formula & space group & system & experimental value & method & remark & result \\
\hline
YAu & Cmcm & - & - & DFT (r2SCAN) & - & density of electronic states g(E) within roughly 0.2 eV on either side of the Fermi level 0.710 states/eV per atom; Fermi-surface average of v$_{F}$ 3.750 10⁵ m/s \\
In$_{4}$Pt & Pm$\bar{3}$m & - & - & DFT (PBEsol) & without LO-TO splitting & highest-frequency Γ mode without LO–TO splitting 244 1/cm \\
MoTa2W3 & Cmm2 & - & - & HISS+SOC & - & density of electronic states g(E) within roughly 0.2 eV on either side of the Fermi level 0.462 states/eV per atom \\
Al$_{2}$HfMgO$_{6}$ & R3 & same cell size and shape as MgGa$_{2}$HfO$_{6}$ & - & hybrid DFT (HSE06) & - & average nearest-neighbor distance ⟨d$_{NN}$⟩ 1.940 angstrom; average distance from the Al site to its 6 nearest neighbors 1.989 angstrom \\
AgLi2PS4 & I-42m & - & - & DFT (PBEsol) & - & enthalpy of formation -0.71 eV atom⁻¹ \\
hcp Hf & P63/mmc & -0.5% biaxial strain in the (10-10) plane & unstrained Hf (P63/mmc): band gap = 0 eV (a metal, no gap) & HSEsol & - & calculated energy band gap 0.00 eV \\
Mo$_{3}$Se$_{2}$Te$_{6}$Ti & P3m1 & uniaxial strain ∥ [1$\bar{1}$00]: +2% & - & mBEEF & - & density of electronic states g(E) within roughly 0.4 eV on either side of the Fermi level 0.236 states/eV per atom \\
Pd$_{4}$TaW & P4/mmm & - & - & DFT (PBEsol) & - & bulk resistivity × MFP, basal plane 6.499 10⁻¹⁶ Ω m²; (ρλ)_c 12.01 10⁻¹⁶ Ω m²; Poisson's ratio (Hill) 0.330; longitudinal sound velocity v$_{l}$ (polycrystalline) 4.822 km/s; aggregate shear-wave velocity V$_{S}$ 2.431 km/s; θ$_{D}$^el 328.5 K \\
In$_{2}$NTi$_{6}$ & P$\bar{3}$m1 & - & - & DFT-LDA & doubtful: it includes the strain energy of another functional's geometry & enthalpy of formation -0.70 eV atom⁻¹ \\
YGaO2S & P4mm & - & - & vdW-DF3-opt2 & - & electron effective mass m* 0.24 m_0 \\
Sr4SbBr5 & C2/m & - & - & DFT (PBEsol) & - & enthalpy of formation -1.98 eV atom⁻¹ \\
HV & Cccm & - & - & DFT (r2SCAN) & - & enthalpy of formation -0.24 eV atom⁻¹ \\
CoGaHfOs & F$\bar{4}$3m & same cell size and shape as HfFeCoGa & - & mBEEF & - & density of electronic states g(E) within roughly 0.2 eV on either side of the Fermi level 0.156 states/eV per atom; Fermi-surface average of v$_{F}$ 2.129 10⁵ m/s; highest spin moment of any atom 0.000 μ_B \\
TiHg & P4/nmm & - & - & HISS & - & lowest ω$_{opt}$(Γ) (< 0 if imaginary) 42.52 1/cm \\
FrCs$_{2}$I$_{3}$Cl$_{6}$ & C2/m & - & - & PET-MAD-S 1.6 (machine-learned potential) & - & ω$_{max}$(Γ) of the simulation cell 260.4 1/cm; alloy formation enthalpy from the R$\bar{3}$m parent compounds FrICl$_{2}$ and CsICl$_{2}$ -2.471 meV per atom \\
BaGa3Al & I4mm & - & - & r2SCAN+rVV10+SOC & - & enthalpy of formation -0.47 eV atom⁻¹ \\
CdKSb & P4/nmm & - & - & DFT-LDA & - & enthalpy of formation -0.42 eV atom⁻¹ \\
InGaAl2Sb4 & Cm & - & - & hybrid DFT (HSE06) & - & average volume per atom 30.6 A^3/atom \\
As$_{2}$CaCsRbSr & Pmm2 & - & - & r2SCAN+D3(BJ) & doubtful: it includes the strain energy of another functional's geometry & alloy formation enthalpy from the P$\bar{4}$m2 parent compounds Rb$_{2}$SrCaAs$_{2}$ and Cs$_{2}$SrCaAs$_{2}$ 3.628 meV per atom \\
Ga3SbN3As & P3m1 & - & - & hybrid DFT (HSE06) & - & compression modulus 103 GPa \\
Cs2ZrBr3Cl3 & P1 & - & - & DFT (r2SCAN) & - & ω$_{max}$(Γ) of the simulation cell 297.6 1/cm; alloy formation enthalpy from the P$\bar{3}$m1 parent compounds Cs$_{2}$ZrCl$_{6}$ and Cs$_{2}$ZrBr$_{6}$ 4.182 meV per atom \\
AsO$_{3}$Sc & R3m & - & - & DFT (PBEsol) & - & average volume per atom 14.4 A^3/atom \\
InGa2Al3As6 & P3m1 & - & - & DFT (r2SCAN) & - & density 4.576 g/cm³; average nearest-neighbor distance ⟨d$_{NN}$⟩ 2.473 angstrom; a-axis lattice constant 4.049 angstrom; lattice parameter c 20.05 angstrom; mean radius of the first coordination shell around the arsenic site 2.483 angstrom \\
KS & P6$_{3}$/mmc & - & - & hybrid DFT (HSE06) & - & lowest ω$_{opt}$(Γ) (< 0 if imaginary) 54.74 1/cm \\